Experiment gives unstrained Sn (grey tin, Fd-3m) a density of 5.75 g/cm³ (293 K). PBE gives gray tin (Sn) (+0.8% [001] uniaxial strain) a theoretical density of 5.333 g/cm^3, a mean NN distance of 2.885 Å, a min. Sn–1NN distance of 2.885 Å, a largest Sn–ligand distance in the first coordination shell of 2.885 Å and an average Poisson strain of -0.265 %.
PBE gives RbZn4As3 [P4/mmm] (+1.5% biaxial strain in the (001) plane, other dimensions held) a strain energy E_s of 3.020 meV/atom and a mean in-plane stress (negative in compression) of 1.314 GPa.
r2SCAN gives A15 V3Al an electronic DOS in a window of about ±0.2 eV centered on the Fermi energy of 1.804 states/eV per atom.
PBEsol gives ordered Sc0.5In0.5N [R-3m, No. 166] an average high-frequency dielectric constant of 9.328, a zero-frequency electronic refractive index (directional average) of 3.054 and a double refraction (n_e − n_o) of -0.070.
LDA gives Cr5B2Si [I4/mcm, No. 140] (cell parameters taken from V5B2Si) a computed band gap of 0.00 eV.
LDA predicts that ordered CdS0.25Se0.75 [P4/mmm, No. 123] (remark: doubtful) has an electronic DOS in a window of about ±0.2 eV centered on the Fermi energy of 0.179 states/eV per atom.
r2SCAN predicts that cubic K2SnBr6 (cell parameters taken from K2SeBr6) (remark: doubtful) has a hole effective mass (harmonic mean over directions) of 1.047 m_e.
Experimentally, unstrained CdIn2Te4 (I-4) has a smallest direct gap of 1.25 eV. HSE06 gives defect chalcopyrite CdIn2Te4 [I-4] (-0.8% uniaxial strain along [001]) a computed direct band gap of 1.582 eV.
PW91 gives IrMo2Al [P4/mmm] an electronic DOS in a window of about ±0.2 eV centered on the Fermi energy of 0.688 states/eV per atom and a ⟨v_F⟩ of 2.782 10⁵ m/s.
HSE06 predicts that AlIn2Ga3As6 [P31m] has a computed direct band gap of 0.922 eV.
PBEsol gives AuTlO2 [R-3m, No. 166] an electronic DOS in a window of about ±0.2 eV centered on the Fermi energy of 0.322 states/eV per atom and a ⟨v_F⟩ of 3.449 10⁵ m/s.
GW (G0W0 from PBE) gives ordered In0.5Ga0.5S [R3m, No. 160] a computed band gap of 1.87 eV.
PBE+D4 predicts that CdS5 [Pmn21] has a V/N of 27.6 Å3/atom.
PBEsol predicts that AuScO3 [C2/c, No. 15] has a m_e* of 1.05 m_e.
RPBE gives HfNbTa2Si2 [Amm2, No. 38] (external pressure of 6 GPa) a computed band gap of 0.00 eV.
SevenNet-0 (machine-learned potential) predicts that RbLiTa2O6 [Amm2, No. 38] (remark: without LO-TO splitting) has an ω_max(Γ) of 833 1/cm.
LDA gives Ca3Zn2O5 [R-3m] (remark: doubtful: it includes the strain energy of another functional's geometry) a ΔH_f of -2.74 eV per atom.
rev-vdW-DF2 predicts that CdI2-type TiTe2 (-2.4% equibiaxial strain in (0001)) (remark: without LO-TO splitting) has an ω_max(Γ) of 277 1/cm.
PBEsol predicts that chalcopyrite CuGaSe2 (+2.4% equibiaxial strain in (001)) has a strain energy E_s of 6.070 meV/atom and a mean in-plane stress (negative in compression) of 1.849 GPa.
PBE+D3(BJ) predicts that ordered MoSe1.25Te0.75 [Pm, No. 6] (-1.5% equibiaxial strain in (001)) (remark: doubtful) has an average high-frequency dielectric constant of 15.86 and a zero-frequency electronic refractive index (directional average) of 3.982.
GFN1-xTB (tight binding) gives ordered Sn0.125Ge0.75Si0.125 [R3m, No. 160] (-1% equibiaxial strain in (11-20)) a V/N of 24.8 Å3/atom.
PBEsol gives GeZnSi2O6 [R3, No. 146] a computed band gap of 3.14 eV.
PBE predicts that K3Cl2Br [I4/mmm, No. 139] has a V/N of 34.2 Å3/atom.
PBEsol gives ordered Sn0.5Si0.5O2 [Cmmm, No. 65] (-1% equibiaxial strain in (001)) a largest Si–ligand distance in the first coordination shell of 1.869 Å and a lattice strain perpendicular to the (001) planes of 0.706 %.
When ScAlO3 (perovskite, Pnma) at ambient pressure is measured, the density is 4.28 g/cm³. PBEsol predicts that ScAlO3 [R3c, No. 161] (external pressure of 2 GPa) has a lattice parameter a of 5.058 Å, a length of lattice vector c of 13.06 Å, a theoretical density of 4.129 g/cm^3, a mean NN distance of 1.907 Å, a min. O–1NN distance of 1.871 Å and a largest O–ligand distance in the first coordination shell of 2.196 Å.
Measurements on In0.5Al0.5P (zincblende random alloy, F-43m) find a smallest direct gap of 2.6 eV (film, low-temperature optical absorption). HSE06@PBE gives CuPt-ordered InAlP2 [R3m] (-2.4% biaxial strain in the (0001) plane) a computed band gap of 1.78 eV.
As measured, ZnS (P63mc) has a volume of 19.81 Å³/atom (diffraction). PBE gives 2H-ZnS (wurtzite-type initial configuration) a V/N of 20.2 Å3/atom.
PBE predicts that Ba2ZrTiTe6 [P-3m1, No. 164] (remark: doubtful: it includes the strain energy of another functional's geometry) has a ΔH_f of -1.11 eV per atom.
r2SCAN+D3(BJ) predicts that Hg2ClI [I4mm] (+2% uniaxial strain along [110]) has an average Poisson strain of -0.110 %.
PBE gives TaW [P4/nmm, No. 129] a resistivity–mean free path product in the basal plane of 6.970 10⁻¹⁶ Ω m² and a product of resistivity and electron mean free path along the c direction of 7.774 10⁻¹⁶ Ω m².
LDA gives AuBiPI [R3m, No. 160] a wavenumber of the lowest-lying optical phonon at the Brillouin zone centre (negative if imaginary) of 53.77 1/cm.
PBE gives RuCoNi2Si8 [P2/m, No. 10] a V/N of 13.7 Å3/atom.